DFT results

## Co$_{3}$RuSi$_{8}$ in Cmmm
PET-OMat-S (machine-learned potential) results
volume: 13.6 Å³/atom

## V2MnCo in P4/mmm
vdW-DF-cx results
volume: 11.6 Å³/atom

## ZnCd$_{3}$Se$_{3}$Te in P3m1
Stillinger-Weber (force field) results
volume: 27.9 Å³/atom

## Ga$_{4}$ScYN$_{6}$ in Cm, -0.8% (100) biaxial strain
DFT-PBEsol results
volume: 12.6 Å³/atom

## NbRu in P4/mmm, at 20 GPa
PET-OMat-S (machine-learned potential) results
volume: 14.9 Å³/atom
experimental value: NbRu (P4/mmm) at ambient pressure: volume 15.88 Å³/atom (diffraction)

## GeSiO4 in C2/m
SevenNet-l3i5 (machine-learned potential) results
volume: 8.8 Å³/atom

## cubic TiSrO$_{3}$ in Pm$\bar{3}$m
PET-MAD-S 1.6 (machine-learned potential) results
volume: 11.9 Å³/atom
experimental value: volume 11.91 Å³/atom (diffraction)

## Si$_{2}$CGe in P3m1
r²SCAN+D3(BJ) results
volume: 15.0 Å³/atom

## CoFeB$_{2}$ in Amm2, uniaxial [100] strain of +1%
SevenNet-0 (machine-learned potential) results
volume: 7.9 Å³/atom

## β-MoSi$_{2}$ in P6$_{2}$22
DFT (LDA) results
volume: 13.0 Å³/atom
experimental value: MoSi2 (I4/mmm): volume 13.42 Å³/atom (diffraction)

## cubic perovskite VSrO$_{3}$, -1.2% (110) biaxial strain
SevenNet-0 (machine-learned potential) results
volume: 11.8 Å³/atom
experimental value: unstrained VSrO3 (Pm-3m): volume 11.35 Å³/atom (diffraction)

## AlCuTe$_{2}$ in I$\bar{4}$2d
PBE+D3(BJ) results
volume: 26.9 Å³/atom

## MgCu2SiSe4 in Pmn21, -3% uniaxial strain along [100]
DFT-PBEsol results
volume: 21.4 Å³/atom
experimental value: unstrained MgCu2SiSe4 (Pmn21): volume 21.98 Å³/atom (293 K, diffraction)

## MnMg$_{3}$O$_{4}$ in Pm$\bar{3}$m, +2% (001) biaxial strain
PET-OMat-S (machine-learned potential) results
volume: 10.5 Å³/atom

## ZrTi$_{3}$CrN$_{5}$ in I4mm, -1.6% (001) biaxial strain
DFT-PBEsol results
volume: 9.5 Å³/atom

## MgCu2-type Al$_{2}$Sr
PET-OMat-S (machine-learned potential) results
volume: 23.7 Å³/atom

## AlScN$_{2}$ in P3m1, P = 4 GPa
DFT-PBE results
volume: 12.3 Å³/atom

## alpha-GaPO$_{4}$ in P3$_{1}$21, +1.5% (0001) biaxial strain
SevenNet-0+D3(BJ) (machine-learned potential) results
volume: 13.2 Å³/atom
experimental value: unstrained GaPO4 (P3121): volume 12.74 Å³/atom (293 K, diffraction)

## PtMg in P2$_{1}$3
PET-OMat-S (machine-learned potential) results
volume: 16.5 Å³/atom

## Al$_{2}$PdZn in Fm$\bar{3}$m
DFT-PBE results
volume: 15.0 Å³/atom

## NiRhAs in P4/nmm
PET-OMat-S (machine-learned potential) results
volume: 13.4 Å³/atom
experimental value: volume 13.05 Å³/atom (diffraction)

## ZnPb$_{3}$S$_{4}$ in R$\bar{3}$m, P = 4 GPa
PBE+D3(BJ) results
volume: 22.1 Å³/atom

## Cu3NbSe3S in R3m, +2% biaxial strain in the (11-20) plane
PET-MAD-S 1.6 (machine-learned potential) results
volume: 22.8 Å³/atom

## Sc2CH2 in I-4m2
PET-OMAD-S (machine-learned potential) results
volume: 16.9 Å³/atom

## Cd2SbCl in R3m
PBE+D3(BJ) results
volume: 33.2 Å³/atom

## HfNbIr2O8 in No. 12
DFT-PBEsol results
volume: 11.3 Å³/atom

## Pd$_{4}$CaBaSb$_{4}$ in I4/mmm
DFT-PBEsol results
volume: 23.6 Å³/atom

## InPS$_{2}$ in P$\bar{6}$m2
SevenNet-l3i5 (machine-learned potential) results
volume: 20.6 Å³/atom

## AlNi$_{3}$ in Fm$\bar{3}$m, P = 12 GPa
DFT-PBEsol results
volume: 10.4 Å³/atom

## ZrGdF$_{7}$ in P2$_{1}$
PBE+U results
volume: 16.6 Å³/atom

## Na2O in Fm-3m, -1.2% uniaxial strain along [111]
DFT (LDA) results
volume: 13.1 Å³/atom
experimental value: unstrained Na2O (Fm-3m): volume 14.25 Å³/atom (diffraction)

## ZrCaO$_{2}$I$_{2}$ in P4mm
DFT (LDA) results
volume: 21.2 Å³/atom